formula	space group	method	static εr	measured
In2V2O7	C2/m	r²SCAN+U, with HSE06's ε∞	27	-
thorium oxytelluride	P4/nmm	HSE06	20	-
BaSrNiWO6	F-43m	r²SCAN+U, with HSE06's ε∞	23	-
Zn3Ta2O8	C2/c	r²SCAN0	13	-
LiNbO3-type lithium tantalate	-	PBE0	37	static permittivity 43 (300 K, at 1 MHz)
GeSiSe3	P2_1/c	r²SCAN+D4	13	-
YSc3O6	Ia-3	r²SCANh	16	-
forsterite (magnesium orthosilicate)	-	r²SCAN0	7	static permittivity 6.2 (forsterite, 298 K)
rock-salt barium oxide	-	PBE0	61	static permittivity 34 (at 248 and 333 K, 600 MHz)
cubic perovskite lanthanum aluminate	-	r2SCAN	32	LaAlO3 (perovskite): static permittivity 24 (approximate)
Sc2Ti2O7	C2/m	r2SCAN	15	-
ordered Hf0.75Zr0.25O2	I-42m	r2SCAN	92	-
HgGa2Se2	R-3m	r²SCAN+D4	9	-
Sr3CrO6	Cmc2_1	r2SCAN	13	-
spinel zinc gallate	-	r²SCANh	10	static permittivity 10.5 (microwave Hakki-Coleman resonator)
potassium metatitanate	Cmcm	HSE06	15	-